BiSb$_3$Se$_3$Te$_3$ (space group No. 8) by MACE-MPA-0+D3(BJ) (machine-learned potential) => lowest optical phonon at the zone centre (negative if imaginary) 40.05 cm⁻¹
K$_3$NaTa$_2$Nb$_2$O$_{12}$ (space group No. 115) by PBE => volume 13.0 Å³ per atom
Ca1 Hf1 Te3 (space group Pnma, No. 62) by r2SCAN (remark: doubtful: it includes the strain energy of another functional's geometry) => formation energy -1.26 eV per atom
MgMnGe, (001) film, about 13 Å thick by LDA => work function 3.70 eV
(11-20)-oriented CuPt-ordered GaAs$_{0.5}$Sb$_{0.5}$ surface, 8.3 Å thick layer by LDA (remark: doubtful: it includes the strain energy of another functional's geometry) => surface energy 0.65 J/m²
GeC$_7$ (space group No. 215), B substituting for Ge (B$_{\mathrm{Ge}}$), substitution level 1/8 by GFN1-xTB (tight binding) => calculated widest gap near the Fermi level 4.622 eV, calculated gap between filled and empty levels 0.000 eV
B1 aluminium nitride by rVV10 => volume 8.6 Å³ per atom; vs observed: AlN (P63mc): volume 10.43 Å³/atom (diffraction)
MnZn (space group No. 221), neutral Zn on the Mn site (Zn$_{\mathrm{Mn}}$), 32 atoms per supercell by PBEsol => mean outward shift of the defect site's first shell of neighbours 0.017 Å, largest shift of a host atom 0.017 Å
Be$_3$ZnSTe$_3$ (space group No. 160) by PBE => volume 22.0 Å³ per atom
B2 MnHg, neutral Mn on the Hg site (Mn$_{\mathrm{Hg}}$), 32-atom simulation cell, Hg-rich chemical potentials by PBE => formation energy -0.04 eV
Sn$_8$Sb$_4$BrCl$_3$ (space group No. 166) by PBE => energy of mixing from Sn2SbCl and Sn2SbBr in the R-3m structure 1.849 meV/atom
Sn$_2$Pt$_2$Se$_7$S, nanosheet by rev-vdW-DF2 => energy of mixing from SnPtS4 and SnPtSe4 as such sheets 5.469 meV/atom
SnGe2 (space group Imm2), (010) surface, 12.8 Å film, hydrogen-capped by PBE+D3 => ionization energy 4.06 eV
Co$_2$PBr (space group No. 187) by PW91 (remark: doubtful) => density of states within about 0.4 eV of the Fermi level 0.672 states/eV per atom
SnSi5 (space group P-3m1), Al substituting for Si (site 4 of 5), 1 in 30 by r2SCAN => density of states within about 0.4 eV of the Fermi level 0.075 states/eV per atom
KPd$_2$O$_3$ (space group No. 166), Na substituting for K (Na$_{\mathrm{K}}$), substitution level 1/8 by r2SCAN => lattice constant a 6.121 Å, lattice constant c 18.20 Å, mean distance from the doped site to its 6 nearest neighbours 2.635 Å, change in volume per atom -1.182 %
Si3C2Ge (space group C2) by PW91 (remark: doubtful: it includes the strain energy of another functional's geometry) => formation energy 0.22 eV per atom
rhombohedral InGaAl2P4 (space group R3m), (11-20) slab, 7.9 Å thick film by r2SCAN (remark: doubtful: it includes the strain energy of another functional's geometry) => surface energy 0.86 J/m²
Sc3RuIr2P3 (space group Amm2) by vdW-DF-C09 => density of states within about 0.4 eV of the Fermi level 0.463 states/eV per atom
Sb$_2$Se$_2$Te (space group No. 160), nanosheet, 3 ML by PBE0@PBE => calculated smallest direct gap 0.653 eV
SiGe (space group C2/m), (001) surface, 20.1 Å film, hydrogen-capped by PBEsol => ionization energy 4.56 eV
ordered W$_{0.5}$Mo$_{0.5}$O$_3$ (space group No. 6) by LDA => calculated band gap 1.38 eV
(0001)-oriented rhombohedral indium sesquioxide surface, 9.7 Å thick layer by HSE06@PBE => calculated band gap 2.82 eV; vs observed: bulk In2O3 (corundum type, R-3c): band gap 3.0 eV (approximate)
In$_2$Ga$_2$SbAs$_3$ (space group No. 160), neutral As on the In site (As$_{\mathrm{In}}$) (next to 3 As and 1 Sb), 32-atom supercell, referenced to the pure elements by r2SCAN => formation energy 1.90 eV